{"compound": "Si", "space_group": "C2/m", "system": "As_Si (site 2 of 4), site fraction 1/32", "method": "r2SCAN meta-GGA", "a-axis lattice constant [Å]": 13.78, "b-axis length [Å]": 3.902, "c lattice constant [Å]": 6.294, "mean distance between the dopant and its 4 nearest neighbours [Å]": 2.468, "volume change per atom [%]": 0.314}
{"compound": "PdNiSi2", "space_group": "Pmc21", "system": "neutral Pd-on-Ni antisite, 32-atom cell, from the pure elements", "method": "DFT (PBE)", "formation energy [eV]": 0.10}
{"compound": "fcc Au", "system": "(111) facet, film thickness 11.8 Å", "method": "DFT (PBEsol)", "work function φ [eV]": 5.30, "observed": "work function = 5.31 eV (fcc, (111) face)"}
{"compound": "Cs2ZrI6", "space_group": "Fm-3m", "method": "HSE06 hybrid DFT", "calculated largest gap near E_F [eV]": 2.635, "calculated electronic gap between occupied and empty levels [eV]": 2.635}
{"compound": "awaruite (Ni3Fe)", "system": "(111) facet, film thickness 6.1 Å", "method": "DFT (PBEsol)", "density of states within about 0.2 eV of the Fermi energy [states/eV per atom]": 0.945, "spin polarization around the Fermi energy [%]": -68.29, "largest on-site spin moment [μ_B]": 2.989}
{"compound": "BaFe2Al9", "space_group": "P6/mmm", "system": "neutral Al_i, relative to the pure elements, supercell of 24 atoms", "method": "DFT-LDA", "remark": "doubtful: it includes the strain energy of another functional's geometry", "formation energy [eV]": 1.10}
{"compound": "BeGeAs2", "space_group": "R3m", "method": "PET-MAD-S 1.6 (machine-learned potential)", "enthalpy of formation [eV/atom]": -0.19}
{"compound": "CdI2-type SnSe2", "method": "PBE+D3(BJ)", "a-axis lattice constant [Å]": 3.835, "c lattice constant [Å]": 5.998, "density [g cm⁻³]": 6.015, "⟨d_NN⟩ [Å]": 2.727, "avg. interlayer spacing [Å]": 5.998, "observed": "a = 3.811, c = 6.141 Å (diffraction), density = 6.01 g/cm³ (trigonal)"}